At the GFN1-xTB (tight binding) level, fcc Ir [Fm-3m] (+1.6% biaxial strain in the (111) plane) shows a volume of 15.6 Å³/atom. When unstrained Ir (Fm-3m) is measured, the volume is 14.15 Å³/atom (diffraction).

At the PBEsol+SOC level, Al$_{2}$RuCo$_{2}$ [C2/m, no. 12] shows a density of states within about 0.4 eV of the Fermi level of 0.879 states/eV per atom, a largest spin moment on one atom of 1.299 μB and a largest orbital moment on one atom, in size of 0.054 μB.